DFT results

compound  space group  system  method  remark  result  measured
Nb₃TaC₄  R3̄m  -  r2SCAN+SOC  -  density of states within about 0.2 eV of the Fermi energy 0.353 states/eV per atom  -
GeSi₅  P2/m  in the unit cell of SnSi₅  PBE  -  average nearest-neighbor distance 2.435 angstrom; mean bond length between the Ge site and its 4 nearest neighbours 2.489 angstrom  -
NiCu₂Ag  F4̄3m  in the unit cell of AgCu₂Al  revPBE  -  magnetization M 0.0 Bohr magnetons per atom  -
GaLiO₂  P4/mmm  -  PBE  -  reciprocal of the direction-averaged inverse hole effective mass 1.268 m₀  -
W2NiCuAl4  P4/mmm  +1.6% biaxial strain in the (001) plane  PBE  -  calculated band gap 0.0 eV  -
AlGaN₂  R3m  R3m-ordered, unlike-pair fraction 50%  PBEsol0  -  calculated band gap 4.7 eV  -
BaPr2Mn3O9  C2/m  -  PBE+U  -  ΔE_f -2.8 eV atom⁻¹  -
Sc₄ZnMgO₈  F4̄3m  -  SevenNet-l3i5 (machine-learned potential)  without LO-TO splitting  top zone-centre optical mode 588 cm-1  -
NiAs-type NiS  -  -  r2SCAN+rVV10  -  cell volume per atom 13 Å³ per atom  volume = 13.71 Å³/atom (300 K, diffraction)
hexagonal WO3  P6/mmm  -  PBE  -  total energy with respect to the P4/nmm structure 26.03 meV per atom  -
wurtzite BeTe  -  -  PBEsol  -  calculated E_g (direct) 2.757 eV  BeTe (F-43m): smallest direct gap = 4.1 eV (298 K)
Nb2TiVO8  C2/m  -  PBEsol  -  density of states within about 0.4 eV of the Fermi energy 0.469 states/eV per atom; electron spin polarization in an energy window around E_F 52.84 %; highest spin moment of any atom 1.649 Bohr magnetons  -
TaNbC₂  R3̄m  -  PET-OMAD-S (machine-learned potential)  -  ΔE_f -0.7 eV atom⁻¹  -
WVTaC₂  R3m  -  LDA  -  density of states within about 0.2 eV of the Fermi energy 0.598 states/eV per atom  -
Y4InN5  Immm  on the lattice of Sc4InN5  LDA  doubtful: the gap is so narrow that the bands may be inverted  electron effective mass 0.18 m₀  -
Nb₂ZrHf₂N₅  R3̄m  -  MACE-MPA-0 (machine-learned potential)  -  K_0 283 GPa  -